Computed values

With DFT (PBE), we obtain for MgCr2O4 (No. 36) a V/N of 10 Å³/atom. In the lab, MgCr2O4 (Fd-3m) shows a volume of 10.32 Å³/atom (293 K, diffraction).

Calculations on CdZnS2 (P3m1) with Stillinger-Weber (force field) yield a V/N of 22 Å³/atom.

With PET-OMat-S (machine-learned potential), we obtain for hexagonal Gd2O3 (P-3m1) a V/N of 14 Å³/atom. In experiments on Gd2O3 (Ia-3), the volume is 15.70 Å³/atom (diffraction).

Calculations on ordered WS0.5Se1.5 (No. 11) with r2SCAN+rVV10 yield a V/N of 20 Å³/atom.

Calculations on PtPdSi2 (Pmn21) with DFT (PBE) yield a V/N of 15 Å³/atom.

With SevenNet-0 (machine-learned potential), we obtain for Gd2AuSn4 (No. 115) a V/N of 27 Å³/atom.

Calculations on CuInGeS4 (No. 82) ((001) plane strained biaxially by -2.4%) with DFT (LDA) yield a V/N of 21 Å³/atom.

With PET-MAD-S 1.6 (machine-learned potential), we obtain for InAuPdSn (No. 156) a V/N of 21 Å³/atom.

With DFT (PBEsol), we obtain for CdSnGe2O7 (No. 5) a V/N of 13 Å³/atom.

Calculations on PdNi3Ge2Si2 (Pm) (+1.6% biaxial strain in the (100) plane) with DFT (PBEsol) yield a V/N of 13 Å³/atom.

Calculations on Ruddlesden-Popper Sr3Mo2O7 (I4/mmm) (-1% biaxial strain in the (001) plane) with PET-OMAD-S (machine-learned potential) yield a V/N of 13 Å³/atom.

Calculations on rock-salt HfN (No. 225) with DFT (r2SCAN) yield a V/N of 11 Å³/atom. As measured, HfN (Fm-3m) has a volume of 11.53 Å³/atom (diffraction).

With PET-OMat-S (machine-learned potential), we obtain for MnCoP (Pnma) (-0.5% biaxial strain in the (100) plane) a V/N of 11 Å³/atom. Measurements on unstrained MnCoP (Pnma) find a volume of 11.63 Å³/atom (diffraction).

With DFT (PBEsol), we obtain for RbGaO2 (No. 227) ((001) plane strained biaxially by +1%) a V/N of 18 Å³/atom.

Calculations on tetragonal GeO2 (relaxed from the rutile structure) with rigid-ion Morse (force field) yield a V/N of 9 Å³/atom. As measured, it has a volume of 9.21 Å³/atom (diffraction).

With GFN1-xTB (tight binding), we obtain for SnSi2Ge3 (No. 44) ((001) plane strained biaxially by -2.4%) a V/N of 24 Å³/atom.